We ran LDA on Cs2YbCl4 (I4/mmm) (+0.75% biaxial strain in the (001) plane) (remark: without LO-TO splitting) and found that its highest-frequency Γ mode without LO–TO splitting is 264 cm⁻¹.
When trigonal TiWAu (P-3m1, no. 164) is calculated with PET-OMAD-S (machine-learned potential) (remark: without LO-TO splitting), the highest-frequency Γ mode without LO–TO splitting is 274 cm⁻¹.
In the lab, unstrained Si3N4 (P63/m) shows a highest zone-centre phonon of 1047 cm⁻¹ (Raman). We ran non-SCC DFTB (tight binding) on gamma-Si3N4 ((111)-plane biaxial strain: +3%, cell clamped out of plane) (remark: without LO-TO splitting) and found that its highest-frequency Γ mode without LO–TO splitting is 736 cm⁻¹.
When hexagonal LiMgSb (P63mc, no. 186) is calculated with PBEsol (remark: without LO-TO splitting), the highest-frequency Γ mode without LO–TO splitting is 273 cm⁻¹.
When tetragonal BaPdRhGe2 (I-4m2, no. 119) is calculated with PBEsol (remark: without LO-TO splitting), the highest-frequency Γ mode without LO–TO splitting is 240 cm⁻¹.
We ran PBEsol on tetragonal HfCr2N (P4/nmm, no. 129) (remark: without LO-TO splitting) and found that its highest-frequency Γ mode without LO–TO splitting is 590 cm⁻¹.
When monoclinic RbK2InCl4 (P2/m, no. 10) (under biaxial strain of +0.75% in the (001) plane) is calculated with r²SCAN (remark: without LO-TO splitting), the highest-frequency Γ mode without LO–TO splitting is 147 cm⁻¹.
When ZrSc2Pt3Pd3In3 (Imm2) (-2% biaxial strain in the (100) plane) is calculated with r²SCAN (remark: without LO-TO splitting), the highest-frequency Γ mode without LO–TO splitting is 238 cm⁻¹.
When trigonal Cd3BeS3Te (P3m1, no. 156) is calculated with PBEsol (remark: without LO-TO splitting), the highest-frequency Γ mode without LO–TO splitting is 590 cm⁻¹.
We ran r²SCAN on tetragonal FeRh2In (P4/mmm, no. 123) (6 GPa) (remark: without LO-TO splitting) and found that its highest-frequency Γ mode without LO–TO splitting is 259 cm⁻¹.
When rhombohedral RbK2LaBr6 (R3, no. 146) (under biaxial strain of +1% in the (0001) plane) is calculated with PBEsol (remark: without LO-TO splitting), the highest-frequency Γ mode without LO–TO splitting is 159 cm⁻¹.
When cubic ZrRu2Si (Fm-3m, no. 225) (6 GPa) is calculated with PBEsol (remark: without LO-TO splitting), the highest-frequency Γ mode without LO–TO splitting is 273 cm⁻¹.
We ran PET-OMAD-S+D3(BJ) (machine-learned potential) on MgZn3Te4 (P-4m2) (remark: without LO-TO splitting) and found that its highest-frequency Γ mode without LO–TO splitting is 304 cm⁻¹.
When rhombohedral BaSrTe2O6 (R-3, no. 148) is calculated with HISS (remark: without LO-TO splitting), the highest-frequency Γ mode without LO–TO splitting is 790 cm⁻¹.
We ran PBEsol on LiScAuIn (F-43m) (remark: without LO-TO splitting) and found that its highest-frequency Γ mode without LO–TO splitting is 347 cm⁻¹.
When cubic TiIr2Al (Fm-3m, no. 225) is calculated with PBEsol (remark: without LO-TO splitting), the highest-frequency Γ mode without LO–TO splitting is 313 cm⁻¹.
We ran PBEsol on rhombohedral Ni4Au (R-3m, no. 166) (remark: without LO-TO splitting) and found that its highest-frequency Γ mode without LO–TO splitting is 293 cm⁻¹.
When C15 TaV2 (Fd-3m, no. 227) is calculated with PET-OMat-S (machine-learned potential) (remark: without LO-TO splitting), the highest-frequency Γ mode without LO–TO splitting is 348 cm⁻¹.
When orthorhombic BaSrPdAg (Amm2, no. 38) (under biaxial strain of +1% in the (001) plane) is calculated with r²SCAN (remark: without LO-TO splitting), the highest-frequency Γ mode without LO–TO splitting is 123 cm⁻¹.
Experiment gives unstrained Al5C3N (P63mc) a highest zone-centre phonon of 855 cm⁻¹ (powder, Raman backscattering). We ran PBEsol on hexagonal Al5C3N (P63mc, no. 186) ((10-10)-plane biaxial strain: +3%, cell clamped out of plane) (remark: without LO-TO splitting) and found that its highest-frequency Γ mode without LO–TO splitting is 793 cm⁻¹.
When monoclinic GaSeF (P21/m, no. 11) is calculated with SevenNet-0+D3(BJ) (machine-learned potential) (remark: without LO-TO splitting), the highest-frequency Γ mode without LO–TO splitting is 580 cm⁻¹.
When tetragonal LiLu2AuO2Te2 (P-4m2, no. 115) is calculated with MACE-MPA-0 (machine-learned potential) (remark: without LO-TO splitting), the highest-frequency Γ mode without LO–TO splitting is 436 cm⁻¹.
Experimentally, LiI (Fm-3m) has a highest zone-centre phonon of 144 cm⁻¹ (film, far-infrared transmission). When hexagonal LiI (P63/mmc, no. 194) is calculated with r²SCAN+D3(BJ)-ATM (remark: without LO-TO splitting), the highest-frequency Γ mode without LO–TO splitting is 278 cm⁻¹.
When AgAlSn (F-43m) is calculated with PBEsol (remark: without LO-TO splitting), the highest-frequency Γ mode without LO–TO splitting is 176 cm⁻¹.
We ran r²SCAN on In4Al4NAs7 (R3m) (at 2 GPa) (remark: without LO-TO splitting) and found that its highest-frequency Γ mode without LO–TO splitting is 717 cm⁻¹.
When NbTe2Br2 (P-1) is calculated with rev-vdW-DF2 (remark: without LO-TO splitting), the highest-frequency Γ mode without LO–TO splitting is 260 cm⁻¹.
We ran MACE-MPA-0 (machine-learned potential) on SrCu2O3 (Pmmn) (-1.5% uniaxial strain along [001], other dimensions held) (remark: doubtful: the result may have an error that comes from the set-up or the analysis; without LO-TO splitting) and found that its highest-frequency Γ mode without LO–TO splitting is 545 cm⁻¹.
We ran PBEsol on NbCoNiSi2 (I-4m2) (remark: without LO-TO splitting) and found that its highest-frequency Γ mode without LO–TO splitting is 553 cm⁻¹.
When SrCaSc4O8 (F-43m) is calculated with PET-OMat-S (machine-learned potential) (remark: without LO-TO splitting), the highest-frequency Γ mode without LO–TO splitting is 621 cm⁻¹.
When hexagonal Ta4Cr3 (P6/mmm, no. 191) (+3.6% [0001] uniaxial strain, lateral dimensions fixed) is calculated with PBEsol (remark: without LO-TO splitting), the highest-frequency Γ mode without LO–TO splitting is 295 cm⁻¹.
When KRbRuSe2Cl4 (I-4m2) is calculated with MACE-MPA-0 (machine-learned potential) (remark: doubtful: it relaxed to a cell whose proportions differ from the given one's by over 8%; without LO-TO splitting), the highest-frequency Γ mode without LO–TO splitting is 280 cm⁻¹.
Experiment gives Sn3O4 (monoclinic, P21/c) a highest zone-centre phonon of 700 cm⁻¹ (film, 295 K, Raman). We ran rVV10 on Sn3O4 (P21/c) (+2% uniaxial strain along [001], other dimensions held) (remark: without LO-TO splitting) and found that its highest-frequency Γ mode without LO–TO splitting is 637 cm⁻¹.